* In4SiS4 [Cc]: HSE06 computed largest eigenvalue gap in the neighborhood of the Fermi level 1.092 eV, computed E$_{gap}$ (HOMO-LUMO) 1.092 eV
* SrHgAs2O7 [P-1]: HISS computed largest eigenvalue gap in the neighborhood of the Fermi level 4.161 eV, computed E$_{gap}$ (HOMO-LUMO) 4.161 eV
* ordered KTa$_{0.5}$Nb$_{0.5}$O$_{3}$ [Imm2, No. 44]: r²SCAN computed largest eigenvalue gap in the neighborhood of the Fermi level 2.517 eV, computed E$_{gap}$ (HOMO-LUMO) 2.517 eV [lab value: KTa0.5Nb0.5O3 (alloy): band gap = 3.6 eV]
* monoclinic lanthanum orthotantalate, K$_{\mathrm{La}}$, 1 in every 4 substituted: HISS (remark: doubtful) computed largest eigenvalue gap in the neighborhood of the Fermi level 2.831 eV
* M-type yttrium orthotantalate, Ce$_{\mathrm{Y}}$, 1 in every 4 substituted: DD-r2SCANH computed largest eigenvalue gap in the neighborhood of the Fermi level 3.171 eV, computed E$_{gap}$ (HOMO-LUMO) 2.988 eV, M$_{tot}$ per cell 1 μB, maximum spin magnetic moment on a single atom 0.962 μB [lab value: undoped YTaO4 (C2/c): optical gap = 5.0 eV (single crystal, absorption edge from Tauc plots of polarized transmittance)]
* rocksaline MgMoN$_{2}$, vanadium substituting for magnesium, 1 in every 8 substituted: r2SCAN+D3(BJ)-ATM computed largest eigenvalue gap in the neighborhood of the Fermi level 0.407 eV, computed E$_{gap}$ (HOMO-LUMO) 0.407 eV
* MgO$_{4}$SnZn [Cm, No. 8]: PBEsol (remark: doubtful) computed largest eigenvalue gap in the neighborhood of the Fermi level 0.729 eV
* Rb2TeBr4I2 [I4/m]: HSE06 computed largest eigenvalue gap in the neighborhood of the Fermi level 2.353 eV, computed E$_{gap}$ (HOMO-LUMO) 2.353 eV
* gamma-tungstic oxide, Ga$_{\mathrm{W}}$ (site 1 of 2), 1 in every 8 substituted: HSE06 (remark: doubtful) computed largest eigenvalue gap in the neighborhood of the Fermi level 1.453 eV [lab value: undoped WO3 (monoclinic, P21/c): band gap = 2.8 eV]
* CuInS$_{5}$Zn$_{3}$ [P1, No. 1]: SCAN0 computed largest eigenvalue gap in the neighborhood of the Fermi level 3.110 eV, computed E$_{gap}$ (HOMO-LUMO) 3.110 eV
* CrH$_{6}$Sc$_{2}$ [Fm$\bar{3}$m, No. 225]: PBEsol computed largest eigenvalue gap in the neighborhood of the Fermi level 0.549 eV, computed E$_{gap}$ (HOMO-LUMO) 0.549 eV
* Al$_{3}$As$_{6}$In$_{4}$P [R3m, No. 160], Ti$_{\mathrm{In}}$ (site 1 of 4), 1 in every 12 substituted: HSE06 (remark: doubtful) computed largest eigenvalue gap in the neighborhood of the Fermi level 1.280 eV